Computed values

formula, space group, functional, average volume per atom [Å³/atom], lab value
rhombohedral Mo2O3, "R-3c, #167", r²SCAN+U, 12.0, -
orthorhombic FeLuO3, "Cmcm, #63", r²SCANh, 10.6, FeLuO3 (Pnma): volume 10.94 Å³/atom (diffraction)
cubic UThCs2Se6, "Fm-3m, #225", r²SCAN+rVV10, 33.8, -
tetragonal ScDy2S3, "I4/mmm, #139", r²SCAN, 19.9, -
LaPdSb2, P4/nmm, r²SCAN, 26.0, -
ScZrTaB6, P-6m2, r²SCAN, 9.7, -
cubic TlZr2Mg, "Fm-3m, #225", r²SCAN, 22.1, -
orthorhombic Be3Na4Si3As2, "Pmm2, #25", r²SCAN+rVV10, 19.3, -